Calculated properties

GGA-PBEsol run on ScAgO2 (P63/mmc), at 4 GPa finished: calculated Eg = 2.3 eV [measured: ScAgO2 (R-3m) at ambient pressure: optical gap 3.8 eV (powder, diffuse reflectance)]